| compound | space group | system | method | cell volume per atom [Å³ per atom] | experiment |
|---|---|---|---|---|---|
| Hg2Zn2S3Se | P3m1 | -1.2% biaxial strain in the (11-20) plane | Stillinger-Weber (force field) | 22.8 | - |
| orthorhombic Hf3O8Si | Cmmm, #65 | Pmmm order | r²SCAN | 11.2 | - |
| trigonal HfPt2SeTe5 | P3m1, #156 | - | PBE+D3(BJ) | 25.4 | - |
| monoclinic HfPtTe4 | P2/m, #10 | - | PBE+D3(BJ) | 26.8 | - |
| rhombohedral ordered CdSe0.25Te0.75 | R3m, #160 | - | SevenNet-l3i5 (machine-learned potential) | 34.8 | - |
| hexagonal VZr7 | P-6m2, #187 | - | GGA-PBEsol | 21.5 | - |
| orthorhombic Al3AsP2 | Imm2, #44 | +0.8% biaxial strain in the (001) plane | LDA | 21.0 | - |
| alpha-GeTe | R3m | +1.5% uniaxial strain along [11-20] | LDA | 26.2 | unstrained GeTe (Fm-3m): volume 27.27 Å³/atom (diffraction) |
| Pb2RuTiO6 | I4/m | - | SevenNet-0 (machine-learned potential) | 12.5 | - |
| hexagonal CsTiCl3 (cesium trichlorotitanate(III)) | P6_3/mmc, #194 | -0.5% biaxial strain in the (0001) plane | GGA-PBE | 28.4 | - |
| tetragonal C2MoV | P4/mmm, #123 | - | GGA-PBE | 9.8 | - |
| Cd2ZnS2Se | P3m1 | +2.25% biaxial strain in the (0001) plane | SevenNet-0 (machine-learned potential) | 26.0 | - |